r²SCAN run on rhombohedral Al3FeC3 (R3m) finished: shear modulus μ = 84 GPa, elastic modulus = 214 GPa
r²SCAN run on cubic Al11As7Te6 (F-43m), (110) facet finished: IP = 5.13 eV
r²SCAN run on Ba4Mn2TaSbO11F (Cmc21), (100) surface finished: surface energy per unit area = 0.99 J/m^2
r²SCAN run on tetragonal Cr2Si (I4/mmm) finished: magnetic moment = 0.00 μB per atom
r²SCAN run on gamma-Si3N4 (Fd-3m) finished: shear modulus μ = 274 GPa, elastic modulus = 640 GPa; vs experiment: shear modulus 148 GPa (γ, spinel, nanoindentation), Young's modulus 583.8 GPa (cubic spinel (gamma), ceramic, Brillouin scattering)
r²SCAN+DMFT at 600 K with a fixed double counting, paramagnetic run on tetragonal CuNiMn2 (I4/mmm), double counting: fixed, bands: r2scan, kelvin: 600 finished: gap in the paramagnetic DMFT spectral function = 0.0 eV, largest long-time local moment (z component, paramagnetic DMFT) = 3.12 μ_B, maximum instantaneous local moment along a single axis (DMFT) = 3.38 μ_B
r²SCAN+rVV10 run on tetragonal Cd2MgTeSe2 (I-4m2) finished: ΔH_f = -0.88 eV atom⁻¹
r²SCAN run on tetragonal GeRu2O5 (I41/amd) finished: mass per unit volume = 6.04 g/cm3, formation energy with respect to competing phases = 186 meV/atom, cohesive energy E_c = 5.00 eV atom⁻¹, density of states at the Fermi level = 0.11 per eV per atom